Calculated properties

| compound | space group | case | expt. | functional | remark | result |
|---|---|---|---|---|---|---|
| orthorhombic AuLiS | Fddd | - | volume = 18.69 Å³/atom (153 K, diffraction) | r2SCAN+rVV10 | - | atomic volume 18.6 Å^3/atom |
| Ca2Sc2Sn2O | I4/mmm | - | - | r2SCAN+rVV10 | - | bulk elastic modulus 66 GPa |
| NdBiO2Cl2 | P4mm | - | - | r2SCANh | 4f levels left out | calculated smallest direct band-gap energy Eg,dir 3.94 eV; calculated Eg^SOC 3.40 eV |
| triclinic Bi8La10O27 | P1 | - | - | DFT-r2SCAN | - | bulk elastic modulus 62 GPa |
| hexagonal Mn3Ti2Ge | P63/mmc | - | - | DFT-r2SCAN | - | formation energy -0.29 eV per atom |
| GdCo2Ge2 | I4/mmm | - | - | DFT-r2SCAN | - | formation energy -0.52 eV per atom |
| orthorhombic Hf2ScSb | Cmcm | - | - | r2SCAN, with independent particles | - | extinction coefficient κ of the film at a wavelength of 365 nm 2.38; film refractive index at 365 nm 2.82 |
| spinel SnInCuS4 | Imma | - | - | AMSET without the carriers' screening of phonons (r2SCAN's bands fitted to HSE06's, with spin-orbit coupling) | - | ratio of POP to total scattering rate for holes in the pristine crystal at T = 600 K 94 %; p-type power factor anisotropy at 600 K (AMSET, best-axis peak over worst-axis value at the same doping) 1.2; doping-optimised p-type AMSET power factor along the most favourable axis at 600 K 27.0 μW/(cm K²); p-type conductivity at p = 10¹⁹ cm⁻³ and 600 K (AMSET) 9 S/cm; hole mobility at p = 10¹⁹ cm⁻³ and 600 K (AMSET) 5 cm² V⁻¹ s⁻¹ |
| Gd4TiO4Se4 | C2/m | - | band gap = 0.38 eV (polycrystal, transport gap) | DFT-HSE06 | - | calculated E_gap 1.31 eV |
| hexagonal Y5Sb3 | P63/mcm | - | - | DFT-r2SCAN | - | principal plasma energy ratio ħω_p,mid/ħω_p,max 0.65; flat-surface solar absorptance 56 %; luminous transmittance in daylight (10 nm film) 41 %; −ε1/ε2 at 633 nm 0.00; 633 nm reflectivity 40 %; difference in %R between polarizations (λ = 633 nm) 3 points |
| ZrW2O8 | C2/m | - | ZrW2O8 (P213): optical gap = 4.0 eV (at an unstated temperature), band gap = 4.0 eV | DFT-HSE06 | - | calculated smallest direct band-gap energy Eg,dir 4.89 eV; calculated Eg^SOC 4.76 eV |
| monoclinic AuPd4B | C2/m | (20-3) surface | - | DFT-r2SCAN | - | surface energy σ 1.55 J m-2 |
| orthorhombic VCs2F6 | Cmcm | - | - | r2SCAN+U | - | atomic volume 18.3 Å^3/atom |
| M'-TaLuO4 | - | - | volume = 11.92 Å³/atom (diffraction) | DFT-r2SCAN | - | atomic volume 11.9 Å^3/atom |
| hexagonal Ti2CSe | P63/mmc | - | - | phonons alone in r2SCAN, at 300 K | - | conduction-electron mean free path at room temperature calculated with r2SCAN plus any correction for spin-orbit interaction 14.7 nm; phonon-limited electrical resistivity at room temperature 22.07 micro-ohm cm |
| RePd3 | C2/m | - | - | r2SCAN+rVV10 | - | calculated E_gap 0.00 eV |